Computed values

[HSE06@PBE] BiSbSTe₂ [R3m], two-dimensional structure, 2 layers (remark: doubtful): IP = 4.5 eV
[PBEsol] NiPdPt₂Si₄ [Pm], Cu incorporated on the Ni sublattice (Cu(Ni)), 1 in 4: density of electronic states g(E) within roughly 0.4 eV on either side of the Fermi level = 0.295 states/eV per atom
[PBEsol] AgAlTe2 [P3m1], (11-20) surface, 8.8 Å film: mean nearest-neighbour distance = 2.626 angstrom, slab thickness between the outermost nuclei = 8.083 angstrom, shortest nearest-neighbor distance = 2.513 angstrom
[r2SCAN] PtNiSi [I-4m2], (100) surface, 9.7 Å film: density of electronic states g(E) within roughly 0.2 eV on either side of the Fermi level = 0.398 states/eV per atom
[PBEsol] rock-salt AlAs: average volume per atom = 18 A^3/atom [lab value: AlAs (F-43m): volume = 22.67 Å³/atom (diffraction)]
[MACE-MPA-0+D3(BJ) (machine-learned potential)] SnSSe [P3m1], neutral Se vacancy (V(Se)) (site 2 of 2), 24-atom cell, from the pure elements: formation energy = 1.4 eV
[HSE06@PBE] chalcopyrite AgGaS2 [I-42d], Na substituting for Ag, 1 in 8: calculated largest gap near EF = 2.285 eV, calculated energy gap between occupied and unoccupied states = 2.285 eV [lab value: undoped AgGaS2 (chalcopyrite, I-42d): band gap = 2.7 eV (298 K)]
[PBEsol] (100)-oriented WNb surface [Cmmm], 9.6 Å film: E_vac − EF = 4.0 eV
[r2SCAN] Ti₃Ag₂TeP₆O₂₄ [R3], neutral Ti self-interstitial (Tiᵢ), 36-atom cell, from the pure elements (remark: doubtful: it includes the strain energy of another functional's geometry): formation energy = -1.0 eV
[PBEsol] BaLiAgGeSe4 [I-4]: electron effective mass m* = 0.40 m0
[PBE] WP2 [C2/m], (100) surface, 11.1 Å film (remark: doubtful: it includes the strain energy of another functional's geometry): surface energy per unit area = 1.5 J/m2
[PW91] (010)-oriented IrRhO₄ surface [Cmmm], 6.4 Å film: E_vac − EF = 6.3 eV
[r2SCAN+D3(BJ)] InTe [R3m], sheet, 1 layer: IP = 5.7 eV
[PBEsol] ordered Hg₀.₄Zn₀.₆S, thin film exposing the (112̄0) face, about 8 Å thick (on the ordered crystal's own axes): unit-cell parameter a = 6.770 angstrom, length of lattice vector b = 16.42 angstrom, mean nearest-neighbour distance = 2.331 angstrom, thickness excluding van der Waals radii = 6.751 angstrom
[HSE06] ordered Ge₀.₅Si₂.₅N₄ [I4̄], neutral Si vacancy (V(Si)) (site 2 of 2), 28-atom cell: calculated largest gap near EF = 2.586 eV, calculated energy gap between occupied and unoccupied states = 1.352 eV, net μ_spin per cell = 4 μ_B, largest single-site spin moment (m_max) = 0.513 μ_B
[PBE] MnCrTe₂ [P4/mmm]: density of electronic states g(E) within roughly 0.2 eV on either side of the Fermi level = 0.511 states/eV per atom, mean magnitude of the group velocity on the Fermi surface = 5.738 10⁵ m/s, electron spin polarization in an energy window around EF = 21.64 %, largest single-site spin moment (m_max) = 4.031 μ_B
[PBEsol] Ti3Pt2Pd3Si8 [Pm]: density of electronic states g(E) within roughly 0.4 eV on either side of the Fermi level = 0.469 states/eV per atom
[PBEsol+D3(BJ)] ordered LiInSe₀.₅S₁.₅ [C2], Sn incorporated on the In sublattice (Sn(In)), 25% Sn: calculated largest gap near EF = 1.215 eV, calculated energy gap between occupied and unoccupied states = 0.000 eV
[PBE] Ge5STe4 [Cm], (010) surface, 6.2 Å film: mean nearest-neighbour distance = 2.613 angstrom, slab thickness between the outermost nuclei = 4.187 angstrom, shortest nearest-neighbor distance = 2.238 angstrom
[r2SCAN] (110)-oriented half-Heusler FeTaSb surface, 6.2 Å film: E_vac − EF = 4.2 eV
[PBE+D3(BJ)] ordered CuS₀.₅Te₀.₅ [P4mm], two-dimensional structure, 1 layer (remark: doubtful): density of electronic states g(E) within roughly 0.2 eV on either side of the Fermi level = 0.512 states/eV per atom
[MACE-MPA-0 (machine-learned potential)] ordered InP₀.₇₅Sb₀.₂₅ [I4̄2m]: C44 = 33.19 GPa, ν (Hill average) = 0.322, empirical Vickers hardness estimate = 3.621 GPa, longitudinal wave velocity of the polycrystalline aggregate = 4.329 km s⁻¹, shear sound speed (polycrystalline) = 2.216 km s⁻¹, θD from the mean sound velocity = 241.6 K
[PBEsol] willemite-II Si₃N₄ [I4̄3d]: average high-frequency dielectric constant = 4.732, zero-frequency electronic refractive index (directional average) = 2.175, birefringence (ne − no) = 0.000 [lab value: Si3N4 (amorphous, noncrystalline): refractive index = 2.022 (at 619.9 nm); Si3N4 (phase not stated): electronic permittivity = 4]
[MS2] Ba2Li2CS [P-6m2], (11-20) surface, 8.3 Å film: calculated Eg = 0.3 eV
[PBE] PdBaNaH₃ [P6₃/mmc]: unit-cell parameter a = 6.089 angstrom, c-axis length = 6.201 angstrom, density = 4.499 g/cc, mean nearest-neighbour distance = 2.058 angstrom, average distance d_avg from Na to the 6 nearest atoms = 2.360 angstrom [lab value: a = 6.049, c = 6.061 Å (single crystal, 150 K, single-crystal X-ray diffraction)]
[PBE] (110)-oriented Cu₂TiMg surface [P4/mmm], 6.6 Å film (remark: doubtful): electron spin polarization in an energy window around EF = 18.65 %
[PBE0@PBE] NbGaO₄ [Pmc2₁]: calculated largest gap near EF = 5.067 eV, calculated energy gap between occupied and unoccupied states = 5.067 eV
[PBEsol] WC-type TaN, neutral N self-interstitial (Nᵢ), 36-atom cell: density of electronic states g(E) within roughly 0.4 eV on either side of the Fermi level = 0.135 states/eV per atom
[PBEsol] InGaAl5As7 [P1], neutral As interstitial, 28-atom cell, from the pure elements (remark: doubtful: it includes the strain energy of another functional's geometry): formation energy = 2.8 eV
[PBEsol+D3(BJ)] (001)-oriented ordered Mg₀.₆Zn₀.₄O surface [Immm], 22.5 Å film: IP = 4.3 eV
[LDA] SnO, two-dimensional structure: conduction band minimum below the vacuum level = 2.8 eV
[PBE+D3(BJ)] ordered AlP₀.₅As₀.₅ [R3m], neutral antisite Al on the P sublattice (Al(P)) (site 2 of 2), 32-atom cell, from the pure elements (remark: doubtful: it includes the strain energy of another functional's geometry): formation energy = 4.1 eV